Calculated properties

crystal  symmetry  system  theory  volume [Å3/atom]  experiment
C18H12N4  P-1  +3% biaxial strain in the (001) plane  HSE06+D3  11  unstrained C18H12N4 (P-1): volume 11.19 Å³/atom (295 K, diffraction)
cubic BaSrNiSbO6  F-43m, #216  -  PET-MAD-S 1.6 (machine-learned potential)  13  -
tetragonal WV4  I4/m, #87  +2% biaxial strain in the (001) plane  PET-OMAD-S (machine-learned potential)  14  -
orthorhombic Fe5Ir  Cmmm, #65  at 5 GPa  MACE-MPA-0 (machine-learned potential)  12  -
monoclinic Mn6Fe3Co2Ni  Cc, #9  -  r2SCAN  10  -
LiCdInTe2Se  P1  P1 order with 50% unlike pairs  PET-OMAD-S (machine-learned potential)  31  -
Zr6MnSn2  P-62m  at 6 GPa  PBEsol  20  -
Mn6C2O  P-421m  -  r2SCAN  11  -
monoclinic CoVO4  P2/c, #13  -  r2SCAN  9  -
monoclinic Zr5NbC5  C2/m, #12  +1.5% uniaxial strain along [001]  HSEsol  14  -
orthorhombic SrSiOSe2  P212121, #19  -  HSE06  24  -
trigonal Ta3WTi2C6  P-3m1, #164  -0.5% uniaxial strain along [11-20]  HSE06  11  -
tetragonal Co5CuAl4  P4/mmm, #123  -  r²SCAN+rVV10  11  -
trigonal Al6Se5S  P3m1, #156  at 0.5 GPa  HSE06+D3  24  -
rhombohedral Zr4C3P  R-3m, #166  -  LDA  14  -
tetragonal AgCuPS4  I-4, #82  -1.5% biaxial strain in the (001) plane  r2SCAN  21  -
tetragonal CaIr2In2  I4/mmm, #139  +1% uniaxial strain along [001]  r2SCAN  22  -
trigonal Ga2In2As3Sb  P3m1, #156  -  HSE06  27  -
Y2Pd3ZnSi4  P-4m2  -  HISS  17  -
tetragonal Ti4NiAg  P4/mmm, #123  -2% biaxial strain in the (110) plane  r2SCAN  16  -
monoclinic C10H9NO2  P21, #4  -  rVV10  9  volume 9.85 Å³/atom (294 K, diffraction)
monoclinic Sr2TeSeV4O16  C2/m, #12  +1.5% uniaxial strain along [100]  r2SCAN  15  -
triclinic MnPd4Au  P-1, #2  -  PBEsol  15  -
VPtAl  P63/mmc  -  MACE-MPA-0 (machine-learned potential)  14  -
trigonal Ga4P2AsSb  P3m1, #156  +3% biaxial strain in the (0001) plane  N12  24  -
FeCoPd4Ni10  C2/m  -0.5% uniaxial strain along [010]  r2SCAN  12  -
rhombohedral Pb4CdSe3Te2  R-3m, #166  -  PET-OMat-S (machine-learned potential)  31  -
orthorhombic La4Ir3Ge  Pmm2, #25  at 3 GPa  r2SCAN  24  -
monoclinic C3H6NSb  C2/c, #15  at 1 GPa  BEEF-vdW  12  C3H6NSb (C2/c) at ambient pressure: volume 12.48 Å³/atom (173 K, diffraction)
trigonal BaIrGeO6  P312, #149  +1% biaxial strain in the (0001) plane  N12  15  -
Mo3Co2NiSi3  P3m1  -1% uniaxial strain along [1-100]  PBEsol  14  -
monoclinic BaTi2AlO6  Cm, #8  +2% uniaxial strain along [001]  MACE-MPA-0 (machine-learned potential)  11  -